Calculated properties

[HSE] ordered PbSe0.8Te0.2 in R-3m, no. 166: volume = 30.4 Å³/atom
[GGA-PBEsol] TiS (titanium sulfide) in Cmcm, no. 63: volume = 14.3 Å³/atom; vs experimental value: TiS (R-3m): volume = 14.86 Å³/atom (diffraction)
[PET-OMat-S+D3(BJ) (machine-learned potential)] InGa5ScSb7 (indium gallium scandium antimonide) in R3m, no. 160: volume = 30.5 Å³/atom
[SG4] In6P3AsSb2 in P3m1, -0.5% uniaxial strain along [1-100]: volume = 28.6 Å³/atom